- WAs2 in C2/m, No. 12, +1.5% uniaxial strain along [100]: GGA-PBE d_max from As to its first coordination shell 3.004 angstrom, average transverse strain -0.318 %
- WNi in P4/mmm, No. 123, -3.6% biaxial strain in the (001) plane, other dimensions held: GGA-PBE density of states N(E) averaged over approximately EF ± 0.2 eV 0.944 states/eV per atom, average Fermi velocity 4.140 10⁵ m/s, E(ε) − E(0) 72.94 meV/atom, avg. in-plane stress (+ = tension) -26.01 GPa
- ordered Ge2.5Si0.5N4 in R-3m, No. 166: HSE06@PBE computed direct gap Eg,dir 3.397 eV
- Cs2TlFeF6 in Fm-3m, No. 225: r²SCAN magnetic moment per atom 0.0 μB per atom
- CoPtFe in P3m1, No. 156: WC computed energy gap 0.0 eV
- ordered Mg0.25Zn0.75O in Pmm2, No. 25, +1.6% uniaxial strain along [100]: PET-OMat-S+D3(BJ) (machine-learned potential) E(ε) − E(0) 1.122 meV/atom, applied uniaxial stress (σ > 0 for tension) 1.878 GPa
- BiSb3Se3Te3 in R3m, No. 160, +2.4% biaxial strain in the (001) plane: PBE+D3(BJ) cell volume per atom 30 Å³ per atom
- CdSnMgO3 in P4mm, No. 99: PBE+D3(BJ) hole effective mass (harmonic mean over directions) 0.674 m0
- AgAl3 in P4/mmm, No. 123, -2% biaxial strain in the (001) plane: EAM (force field) E(ε) − E(0) 4.530 meV/atom, avg. in-plane stress (+ = tension) -2.218 GPa
- NiCo3GeSi3 in R3, at 7.5 GPa: GGA-PBEsol cell volume per atom 11 Å³ per atom
- CdZnSc4O8 in F-43m, No. 216, +3% shear strain between [110] and [001]: GGA-PBEsol hole effective mass (harmonic mean over directions) 0.956 m0, E(ε) − E(0) 2.743 meV/atom, shearing stress 2.376 GPa
- TiMoGe in R3m, No. 160: r²SCAN cell volume per atom 18 Å³ per atom
- Ag3AsO4 in P-43n, No. 218: r²SCAN cell volume per atom 14 Å³ per atom [measured: volume 14.31 Å³/atom (diffraction)]
- ordered Si0.5Ge0.5 in Ama2, No. 40, +1.5% shear strain between [001] and [010]: LDA computed energy gap 0.4 eV [measured: Si0.5Ge0.5 (alloy, amorphous): optical gap 1.45 eV (film, hydrogenated a-Si,Ge:H, about 50 at.% Ge, glow discharge, Tauc plot)]
- CuO in P63/mmc, No. 194: LDA cell volume per atom 12 Å³ per atom [measured: CuO (C2/c): volume 9.85 Å³/atom (diffraction)]
- GaAl2BN4 in Pm: GGA-PBE lattice parameter along the a axis 4.879 angstrom, cell parameter along the b axis 3.033 angstrom, lattice constant c 5.255 angstrom, density ρ 4.068 g/cm^3, mean nearest-neighbour distance 1.747 angstrom, ∠(a, c) of the conventional cell 90.62 deg
- Ta2N2PBr in Pc, No. 7: r²SCAN computed energy gap 0.0 eV
- SnPSe3 in P21/c, -1% uniaxial strain along [100]: mBJ computed direct gap Eg,dir 1.800 eV [measured: unstrained SnPSe3 (P21/c): band gap 1.73 eV (single crystal)]
- MgGeO3 in Cm, No. 8, +0.5% uniaxial strain along [100]: rigid-ion Morse (force field) E(ε) − E(0) 0.112 meV/atom, applied uniaxial stress (σ > 0 for tension) 0.650 GPa
- GdFeO3-type BiNiO3, +3% biaxial strain in the (001) plane: LDA d_max from Bi to its first coordination shell 2.572 angstrom, out-of-plane strain normal to (001) -3.541 %
- beta-quartz GeO2 in P6222, No. 180: GGA-PBEsol me* 0.39 m0
- Ba2SnTiO6 in P4/mmm, No. 123, at 6 GPa: r²SCAN computed energy gap 2.3 eV
- PtAuSn2 in P-3m1, No. 164: optB86b-vdW ΔHf -0.4 eV per atom
- Rh6PbGe in P-6m2, No. 187: GGA-PBE ΔHf 0.0 eV per atom